Calculated properties

When a (100)-oriented surface of TaCo₂Al₅ [I4/mmm] (9.7 Å thick film) is calculated with r2SCAN+rVV10, the density of states within about 0.2 eV of the Fermi level is 0.372 states/eV per atom, the spin polarisation near the Fermi level is -8.63 % and the largest spin moment on one atom is 1.358 μB.

We ran hybrid DFT (HSE06) on Zr-site Sc in Zr₂IrCo [P4/mmm] (sublattice concentration 1/16) (remark: not the ground state) and found that its substitution energy is -0.32 eV.

When Rh₂Pt [P3̄m1] is calculated with r2SCAN+SOC, the density of states within about 0.2 eV of the Fermi level is 1.472 states/eV per atom and the mean Fermi velocity is 4.098 10⁵ m/s.

When the (100) surface of TiPt8 [I4/mmm] (16.6 Å film) is calculated with DFT (r2SCAN), the surface energy is 2.30 J/m2.

We ran DFT (r2SCAN) on the (001) surface of TiMnSb [P4/nmm] (18.1 Å film) and found that its density of states within about 0.2 eV of the Fermi level is 0.434 states/eV per atom.

We ran DFT (r2SCAN) on a (001)-oriented surface of FeAs₄ [C2/m] (13.9 Å thick film) and found that its density of states within about 0.2 eV of the Fermi level is 0.351 states/eV per atom.

When S-site P in LiHg₂TlS₄ [I4̄2m] (sublattice concentration 1/16) is calculated with DFT (r2SCAN), the theoretical widest gap near the Fermi level is 0.651 eV and the theoretical gap between filled and empty levels is 0.000 eV.

We ran DFT (PBEsol) on the (100) surface of SrPtAs [I41md] (12.8 Å film) and found that its surface energy is 0.99 J/m2.

Experiment gives SiP2 (Pa-3) a volume of 15.36 Å³/atom (diffraction). When orthorhombic SiP₂ [Pnma] is calculated with MACE-MPA-0+D3(BJ) (machine-learned potential), the volume is 19.2 Å³/atom.

When PtAlIn3Ga [I212121] is calculated with DFT (r2SCAN), the volume is 21.7 Å³/atom.

When a (100)-oriented surface of CaRhSb₂ [P4/nmm] (8.6 Å thick film) is calculated with v2-sregTM, the work function is 3.95 eV.

We ran vdW-DF-cx on a (112̄0)-oriented surface of LiBC [P6₃/mmc] (4.1 Å thick film) and found that its ionization energy is 3.99 eV.

When the neutral B self-interstitial in Co₆BSi₂ [P6̄2m] (27-atom supercell) is calculated with hybrid DFT (HSE06), the density of states within about 0.4 eV of the Fermi level is 0.184 states/eV per atom, the spin polarisation near the Fermi level is -10.67 %, the net spin moment of the cell is 21.15 μB and the largest spin moment on one atom is 1.571 μB.

When Cd substituting for Al (site 2 of 3) in La2PtCu3Al4 [P-4m2] (1 in 16) is calculated with DFT (r2SCAN), the lattice constant a is 4.309 Å, the lattice constant c is 10.27 Å, the mean distance from the doped site to its 4 nearest neighbours is 2.637 Å and the change in volume per atom is 0.788 %.

Experimentally, PuOF (P4/nmm) has a = 4.05, c = 5.72 Å (PbFCl type). Experimentally, PuOF (tetragonal) has a density of 9.76 g/cm³ (293 K). We ran DFT (PBEsol) on PuOF [P4/nmm] and found that its lattice constant a is 3.911 Å, its lattice constant c is 5.638 Å, its density is 10.74 g/cm³, its mean distance to the nearest neighbour is 2.376 Å and its shortest distance between two atoms is 2.293 Å.

When Al₅Ga₃P₄As₄ [Cm] is calculated with r2SCAN+D4 (remark: doubtful), the static dielectric constant is 12.2.

We ran vdW-DF-cx on a (101̄0)-oriented surface of Nb₂CuZn₃ [P6₃/mmc] (13.0 Å thick film) and found that its density of states within about 0.2 eV of the Fermi level is 0.693 states/eV per atom.

When the (0001) surface of Fe2Ni7 [P-31m] (18.1 Å film) is calculated with BEEF-vdW, the work function is 5.09 eV.

We ran HISS on a neutral vacancy on the Ag sublattice in NiAgS₄ [P2/c] (24-atom supercell) and found that its density of states within about 0.4 eV of the Fermi level is 0.421 states/eV per atom.

When a neutral Mn-on-Bi antisite in CaMn₂Bi₂ [P3̄m1] (30-atom supercell) is calculated with rSCAN (remark: doubtful: the moment doesn't fit the electron count, so bands are partly filled on this k-mesh), the net spin moment of the cell is 4.271 μB and the largest spin moment on one atom is 4.276 μB.

We ran hybrid DFT (HSE06) on a neutral Mg-on-Sb antisite in Mg₇Sb [P6̄m2] (48-atom supercell) (remark: doubtful) and found that its density of states within about 0.4 eV of the Fermi level is 0.366 states/eV per atom.

When Mn substituting for Fe (site 1 of 2) in FeCl3 [P1] (1 in 8) is calculated with rVV10, the lattice constant a is 3.688 Å, the lattice constant b is 6.966 Å, the lattice constant c is 8.883 Å, the mean distance from the doped site to its 4 nearest neighbours is 2.282 Å and the change in volume per atom is -1.155 %.

When the (100) surface of ZrSi2 [Cmcm] (5.5 Å film) is calculated with DFT (PBEsol), the surface energy is 2.23 J/m2.

When the neutral Mg self-interstitial in MgInBi [F4̄3m] (24-atom cell, μi = μi(pure element)) is calculated with WC (remark: doubtful: it includes the strain energy of another functional's geometry), the formation energy is 0.02 eV.